Compound & Symmetry & System & Theory & Volume per atom [Å³ per atom] & lab value \\
\hline
tetragonal Ruddlesden-Popper Hf2Sr3O7 & - & - & DFT (r2SCAN) & 14.6 & - \\
CuCo2 & I4/mcm, tetragonal & - & EAM (force field) & 12.1 & - \\
cubic SRO & Pm-3m, cubic & - & DFT (PBEsol) & 12.0 & SrRuO3 (Pnma): volume = 12.08 Å³/atom (diffraction) \\
Sn5Pb5S6Te4 & Cm, monoclinic & +1.2% biaxial strain in the (100) plane & PET-OMAD-S (machine-learned potential) & 28.5 & - \\
K2ZrMoS6 & P4/mmm & at 6 GPa & DFT-LDA & 20.9 & - \\
In5P3As2 & Cm, monoclinic & - & PET-OMAD-S (machine-learned potential) & 26.5 & - \\
AlGaCr4C2 & P-6m2, hexagonal & +0.5% biaxial strain in the (0001) plane & PET-MAD-S 1.6 (machine-learned potential) & 11.0 & - \\
paraelectric lithium niobate & - & -1.5% biaxial strain in the (0001) plane & PET-OMAD-S (machine-learned potential) & 10.4 & unstrained LiNbO3 (R-3c): volume = 10.29 Å³/atom (diffraction) \\
TiGe2 (titanium digermanide) & Immm, orthorhombic & - & DFT (PBEsol) & 15.7 & TiGe2 (Fddd): volume = 15.97 Å³/atom (diffraction) \\
Sn8AgCo & C222, orthorhombic & - & DFT (PBEsol) & 23.3 & - \\
Mg3PSb & P3m1 & at 2 GPa & PET-MAD-S 1.6+D3(BJ) (machine-learned potential) & 21.4 & - \\
NbAl2BaO6 & R32, rhombohedral & - & MACE-MPA-0 (machine-learned potential) & 11.3 & - \\
NbSi3C4 & P3m1 & - & GFN1-xTB (tight binding) & 11.9 & - \\
Al2In & I4/mmm, tetragonal & at 8 GPa & DFT-LDA & 17.0 & - \\
orthorhombic NiGe & Pnma & at 3 GPa & DFT (PBE) & 13.4 & NiGe (Pnma) at ambient pressure: volume = 13.40 Å³/atom (diffraction) \\
Al3CuRu4Nb2 & Amm2, orthorhombic & - & DFT-LDA & 13.9 & - \\